Simulation summary

Calculations on Cu2AlGaO4 (space group P-3m1) with r2SCAN meta-GGA yield an elastic modulus C33 of 556.9 GPa, an elastic modulus C44 of 36.86 GPa, a Voigt-Reuss-Hill Poisson ratio ν_VRH of 0.316, a longitudinal acoustic velocity (polycrystalline average) of 7.018 km s⁻¹, a transverse sound velocity vt of the polycrystalline aggregate of 3.643 km s⁻¹ and a θD from elastic constants of 556.2 K.
With MACE-MPA-0 (machine-learned potential), we obtain for Ru₅Ir (space group P-6m2) (+2.4% uniaxial strain along [1-100]) an energy difference ΔE with respect to the unstrained lattice of 13.91 meV per atom and a uniaxial stress (tension positive) of 12.99 GPa.
Calculations on ordered Sc₀.₅In₀.₅N (space group P4/mmm) with LAK yield a conduction-band effective mass of 0.15 m_0.
With optB86b-vdW, we obtain for HgZnSiSe2S2 (space group P-4) (-1.5% biaxial strain in the (110) plane) a reciprocal of the direction-averaged inverse hole effective mass of 0.559 m_0.
Calculations on TiMoSi₂ (space group P2₁/m) with DFT (PBEsol) yield a mean atomic volume of 14.2 Å³ per atom.
Calculations on TaNbN (space group P4/nmm) (+2% biaxial strain in the (110) plane, other dimensions held) with DFT (PBEsol) yield a mean distance to the closest neighbouring atom of 2.230 Å, a minimum distance from Nb to its nearest neighbors of 2.237 Å and a longest Nb–neighbour distance in the first coordination sphere of 2.237 Å.
With MACE-MPA-0 (machine-learned potential), we obtain for TaTiCo₆ (space group P-6m2) a frequency of the lowest Γ-point optical mode (negative values denote imaginary frequencies) of 93.44 cm⁻¹.
Calculations on Na3Cl2Br (space group I4/mmm) (+2% biaxial strain in the (110) plane) with PW91 yield a mean atomic volume of 25.6 Å³ per atom.
With GW (G0W0@PBE), we obtain for magnesium metagermanate (space group C2/m) a computed lowest direct band-gap energy E_dir of 4.984 eV. Measurements on MgGeO3 (Pbca) find an optical gap of 5.68 eV (polycrystal, 295 K, diffuse reflectance).
With GFN1-xTB (tight binding), we obtain for W₂MoReS₈ (space group P-6m2) (-1% biaxial strain in the (0001) plane) a DOS near EF (about ±0.4 eV) of 0.307 states/eV per atom.
Calculations on Ti₂VWMn₄ (space group R-3m) with AM05 yield a DOS near EF (about ±0.2 eV) of 0.645 states/eV per atom and a max. atomic spin moment ms of 0.001 μB.
With PET-OMAD-S (machine-learned potential), we obtain for Al5BN6 (space group R3) (-0.5% biaxial strain in the (0001) plane) an energy difference ΔE with respect to the unstrained lattice of 0.699 meV per atom and an average in-plane stress (σxx + σyy)/2 (tensile > 0) of -2.410 GPa.
With DFT-LDA, we obtain for manganous bromide (space group C2/m) (+1.6% biaxial strain in the (001) plane, other dimensions held) a max. atomic spin moment ms of 4.751 μB. Experiment gives unstrained MnBr2 (CdI2 type, P-3m1) an ordered moment of 5 μB (for Mn).
With DFT (PBE), we obtain for nickel monoboride (space group P6₃/mmc) (+3% biaxial strain in the (0001) plane) a DOS near EF (about ±0.2 eV) of 0.579 states/eV per atom, a ⟨vF⟩ of 3.575 10⁵ m/s, an energy difference ΔE with respect to the unstrained lattice of 12.17 meV per atom and an average in-plane stress (σxx + σyy)/2 (tensile > 0) of 7.690 GPa.
With PET-OMat-S (machine-learned potential), we obtain for Hf₂VC₃ (space group I4/mmm) a formation energy from the elements of -0.71 eV atom⁻¹.
Calculations on HfSiC₂ (space group P3m1) with HSE06@PBE yield a computed VBM–CBM gap of 1.50 eV.
Calculations on low-cristobalite gallium(III) phosphate (+1.6% uniaxial strain along [010]) with DFT (PBEsol) yield a longest P–neighbour distance in the first coordination sphere of 1.543 Å and a mean lateral strain ε_lat of -0.327 %.
Calculations on In₂CuSn (space group C2/m) with DFT (PBE) yield a DOS near EF (about ±0.2 eV) of 0.387 states/eV per atom and a ⟨vF⟩ of 11.16 10⁵ m/s.
Calculations on cubic lead(II) titanate (space group Pm-3m) (started as Pmmm) with PET-OMat-S (machine-learned potential) yield a mean atomic volume of 12.5 Å³ per atom. As measured, PbTiO3 (P4mm) has a volume of 12.68 Å³/atom (298 K, diffraction).
Calculations on Hf₃Pt (space group P6₃/mmc) with r2SCAN meta-GGA yield a mean atomic volume of 19.6 Å³ per atom.
With HSE06@PBE, we obtain for K₃TeF (space group Pm-3m) (+2.4% biaxial strain in the (001) plane, other dimensions held) a computed lowest direct band-gap energy E_dir of 3.111 eV.
Calculations on CrB-type calcium monosilicide (space group Cmcm) with r2SCAN meta-GGA yield a DOS near EF (about ±0.2 eV) of 0.380 states/eV per atom.
With r2SCAN meta-GGA, we obtain for Cd₂GeSiO₆ (space group R3) a mean atomic volume of 10.8 Å³ per atom.
With LAK, we obtain for ordered In₀.₅Al₁.₅O₃ (space group R3) (remark: doubtful: it includes the strain energy of another functional's geometry) a formation energy from the elements of -2.93 eV atom⁻¹.
Calculations on BAlAsSb (space group P3m1) with PET-MAD-S 1.6 (machine-learned potential) yield a modulus of rigidity (Hill average) of 52.36 GPa, a Hill-averaged Young's modulus of 128.2 GPa, an elastic modulus C11 of 154.5 GPa, an elastic modulus C12 of 43.17 GPa, an elastic modulus C13 of 26.06 GPa and an elastic modulus C33 of 199.6 GPa.
With r2SCAN meta-GGA, we obtain for Mo2Se3Te (space group P3m1) a conduction-band effective mass of 0.53 m_0.
Calculations on Sr₂PtO₂S₂ (space group Imm2) (+1% uniaxial strain along [001]) with MACE-MPA-0 (machine-learned potential) yield an energy difference ΔE with respect to the unstrained lattice of 0.560 meV per atom and a uniaxial stress (tension positive) of 0.871 GPa.
With GW (G0W0@PBE), we obtain for trilithium nitride (space group P6/mmm) (-3% biaxial strain in the (10-10) plane) a computed VBM–CBM gap of 1.73 eV. In the lab, unstrained Li3N (P6/mmm) shows a band gap of 2.2 eV (300 K).
With HSE06@PBE, we obtain for ordered AlP₀.₅As₀.₅ (space group P3m1) (+3% uniaxial strain along [0001]) a computed lowest direct band-gap energy E_dir of 2.877 eV.
With DFT (PBEsol), we obtain for SnSi₂Ge₃ (space group Imm2) (-1% uniaxial strain along [010]) a longest Sn–neighbour distance in the first coordination sphere of 2.632 Å and a mean lateral strain ε_lat of 0.211 %.
Calculations on BiInGa₂O₆ (space group R3) with HSE06 hybrid DFT yield a computed VBM–CBM gap of 3.09 eV.
With DFT (PBEsol), we obtain for Li₂YInO₄ (space group I-4m2) (remark: doubtful: the cell is unstable against strain in DFT) an elastic modulus C11 of 0.93 GPa, an elastic modulus C12 of 352.0 GPa, an elastic modulus C13 of 73.10 GPa, an elastic modulus C33 of 67.17 GPa and an elastic modulus C44 of 64.24 GPa.